Calculated properties

formula  symmetry  system  expt.  method  remark  result
YRuZn2  I4/mmm, No. 139  (100) slab, 4.0 Å film  -  HSE06 hybrid DFT  doubtful: it includes the strain energy of another functional's geometry  surface energy 1.10 J/m²
ScPd4Au  Cmmm, No. 65  (100) slab, 6.0 Å film  -  r2SCAN meta-GGA  -  work function 4.48 eV
BaGa2Al4  Cmmm, No. 65  (100) slab, 9.0 Å film  -  HSE06 hybrid DFT  doubtful  density of states within about 0.2 eV of the Fermi level 0.332 states/eV per atom
Mg2TaN3  C2/m, No. 12  (010) slab, 4.6 Å film  -  HISS+SOC  -  electron affinity 4.32 eV
ZrAgZn2  Fm-3m, No. 225  -  -  GGA-PBEsol  -  volume 16.2 Å³ per atom
Mn2Fe2Pt4Ni5  Cm  -  -  PET-OMat-S (machine-learned potential)  -  bulk modulus 173 GPa
CaLaAl2Si2  P-3m1, No. 164  Hf dopant on a Ca site (Hf_{Ca}), 1 in 4  -  r2SCAN+D3(BJ)  -  density of states within about 0.4 eV of the Fermi level 0.337 states/eV per atom
Hf2ZrS3Se3  P31m, No. 157  sheet, 3 layers  -  MACE-MPA-0+D3(BJ) (machine-learned potential)  -  cleavage energy 0.45 J/m²
magnesium metasilicate post-perovskite  Cmcm, No. 63  Mn dopant on a Si site (Mn_{Si}), 1 in 6  -  TASK  -  net spin moment of the cell 3.003 μB; largest spin moment on one atom 3.021 μB
CoAgCu  C2/m  neutral Cu-on-Co antisite, 36-atom cell  -  r2SCAN meta-GGA  -  density of states within about 0.4 eV of the Fermi level 0.514 states/eV per atom; spin polarisation near the Fermi level -48.27 %; net spin moment of the cell 20.91 μB; largest spin moment on one atom 2.035 μB
Mg2Au2Ag3  C2/m, No. 12  (001) slab, 12.9 Å film  -  r2SCAN meta-GGA  -  calculated band gap 0.00 eV
V4MoIr5  P4/mmm, No. 123  (101) slab, 8.1 Å film  -  r2SCAN meta-GGA  -  mean distance to the nearest neighbour 2.503 Å; distance between the film's outermost nuclei 7.270 Å; shortest distance between two atoms 2.321 Å
BaZnP2O7  P-1  Lu substituting for Ba, 1 in 4  -  GGA-PBEsol  doubtful: the cell isn't fully relaxed  substitution energy 2.53 eV
IrPtNi2Al4  I4mm, No. 107  (100) slab, 10.1 Å film  -  r2SCAN meta-GGA  -  calculated band gap 0.00 eV
W4Rh5Zn  P4/mmm, No. 123  (110) slab, 5.8 Å film  -  GGA-PBEsol  -  surface energy 3.23 J/m²
TiRuRhZn  P4mm, No. 99  neutral Ti monovacancy (V_{Ti}), 32-atom cell  -  HSE06 hybrid DFT  -  density of states within about 0.4 eV of the Fermi level 0.408 states/eV per atom
Mg2AgInS4  Cm, No. 8  -  -  PET-MAD-S 1.6 (machine-learned potential)  -  bulk modulus 53 GPa
Ca3PtGa3Sn2  P-62m  (10-10) surface, 6.2 Å film  -  GGA-PBEsol  -  density of states within about 0.2 eV of the Fermi level 0.785 states/eV per atom
Hf3Ir2CuAl3  P-62m, No. 189  (10-10) slab, 12.4 Å film  -  r2SCAN meta-GGA  -  mean distance to the nearest neighbour 2.605 Å; distance between the film's outermost nuclei 10.86 Å; shortest distance between two atoms 2.499 Å
Ti4MoC5  R-3m, No. 166  B dopant on a C site (B_{C}) (site 1 of 3), 1 in 20  -  HSE12s  -  density of states within about 0.4 eV of the Fermi level 0.165 states/eV per atom
MgCd2HgTe4  I-4, No. 82  As dopant on a Te site (As_{Te}), 1 in 16  -  GGA-PBEsol  doubtful  net spin moment of the cell 0.228 μB; largest spin moment on one atom 0.043 μB
Sc4CuC2Sb  P-6m2  Ge substituting for Sb, 1 in 4  -  r2SCAN+rVV10  doubtful: the cells may differ in a second way, such as a distortion that only some of them made, so their differences needn't come from the stated change  substitution energy 0.28 eV
Sc5TiIn6  Immm, No. 71  (001) slab, 19.9 Å film  -  HISS  -  magnetic moment 0.28 μB per atom
Zn5Hg3Se4Te4  Cm, No. 8  -  -  HSE06 hybrid DFT  doubtful: it includes the strain energy of another functional's geometry  energy of mixing from Zn2SeTe and Hg2SeTe in the P3m1 structure 15.69 meV/atom
CoRhZnB  P2_1, No. 4  -  -  HSE06 hybrid DFT  -  density of states within about 0.4 eV of the Fermi level 0.309 states/eV per atom
Sc6CoAg2  Amm2  neutral Ag vacancy, 27-atom cell  -  r2SCAN meta-GGA  -  density of states within about 0.4 eV of the Fermi level 1.337 states/eV per atom
barium vanadium sulfide (BaVS3)  C222_1, No. 20  (110) slab, 17.2 Å film  -  HSE06 hybrid DFT  -  electron affinity 2.90 eV
Ge3Si  I-42d, No. 122  neutral native Si interstitial (Si_{i}), 64-atom cell  -  WC  -  calculated widest gap near the Fermi level 0.325 eV; calculated gap between filled and empty levels 0.000 eV
Y6SiTe3S2  C2/m  -  -  rev-vdW-DF2  doubtful: it includes the strain energy of another functional's geometry  formation energy -1.64 eV per atom
scheelite-type yttrium orthovanadate  -  -  YVO4 (I41/amd): volume = 13.28 Å³/atom (diffraction)  r2SCANh  -  volume 11.7 Å³ per atom
Cd2HgS3  P3m1, No. 156  (11-20) slab, 8.3 Å film  -  GGA-PBEsol  -  surface energy 0.35 J/m²
Sr2Cu2CoO2S2  I4/mmm  (100) surface, 7.6 Å film  -  GGA-PBEsol  -  work function 3.88 eV